Simulation summary

| crystal | symmetry | system | theory | result | experimental value |
|---|---|---|---|---|---|
| Bi2TeS | R3m | - | r2SCAN meta-GGA | density of states within about 0.2 eV of the Fermi energy 0.457 states/eV per atom; average band velocity magnitude at E_F 6.781 10⁵ m/s | - |
| PtHfSe3Te | P3m1 | biaxial ε_∥ = -0.75%, (0001) plane | r2SCAN+D3(BJ) | lowest zone-center optical phonon frequency (negative if imaginary) 21.16 cm-1 | - |
| Mg7CdO8 | P3m1 | - | HSE06 hybrid DFT | E_form -2.5 eV/atom | - |
| Al2ZrSr2BaO9 | P-3m1 | - | DFT-LDA | density of states within about 0.4 eV of the Fermi energy 0.632 states/eV per atom | - |
| EuGe2-type BaSi2 | - | - | HSEsol | cell volume per atom 25 Å³/atom | volume 25.20 Å³/atom (diffraction) |
| MgLa2SiO6 | I4/m | -1.2% biaxial strain in the (001) plane | r2SCAN meta-GGA | lowest zone-center optical phonon frequency (negative if imaginary) 50.35 cm-1; average high-frequency dielectric constant 4.376; long-wavelength index of refraction (isotropic average) 2.092; Δn (n_e − n_o) 0.037 | - |
| LuZrN2 | R-3m | - | r2SCAN meta-GGA | density 9.740 g cm⁻³; average nearest-neighbor distance 2.310 Å; a 3.278 Å; cell length c 16.17 Å; avg. NN distance at the Lu site (6 neighbors) 2.351 Å | - |
| TiZr3O8 | P-43m | +1.6% (001) biaxial strain, out-of-plane dimension fixed | r2SCAN meta-GGA | average nearest-neighbor distance 2.007 Å; minimum distance from O to its nearest neighbors 1.864 Å; maximum first-shell O–neighbour separation r_max 2.133 Å | - |